Simulation summary

Task: estimate the SevenNet-l3i5+D3(BJ) (machine-learned potential) result for cadmium cyanamide (CdCN2) [R-3m, No. 166] (ε_biax = +0.8% in the (11-20) plane).
Answer: volume 13.5 Å³ per atom
In experiments on unstrained CdCN2 (R-3m), the volume is 13.10 Å³/atom (diffraction).

Q: What does DFT-r2SCAN give for Ag2MgS4Ti [I-42m, No. 121]?
A: The formation energy is -1.01 eV per atom.

Task: estimate the DFT-HSE06 result for Ba4PPt [P2/m, No. 10] (ε_biax = -1% in the (010) plane).
Answer: calculated band gap 0.00 eV

Task: estimate the vdW-DF2 result for Br2Cl2KPdRb [P2/m, No. 10].
Answer: volume 33.9 Å³ per atom

Q: What does DFT-HSE06 give for SnGe7Pb4 [P3m1]?
A: The calculated band gap is 0.00 eV.

Q: What does DFT-PBEsol give for Cd3S3Se2Sn2 [R3m, No. 160] (under 2 GPa) (remark: doubtful: differences from other cells or methods may come from unequal k-meshes, smearings or other settings; without LO-TO splitting)?
A: The highest zone-center phonon is 243 cm⁻¹.

Task: estimate the DFT-PBEsol result for BeMg4SSe4 [R3m].
Answer: hole mass (harmonic mean over directions) 0.564 m_e

Q: What does BEEF-vdW give for GaInLa [P3m1, No. 156]?
A: The formation energy is -0.54 eV per atom.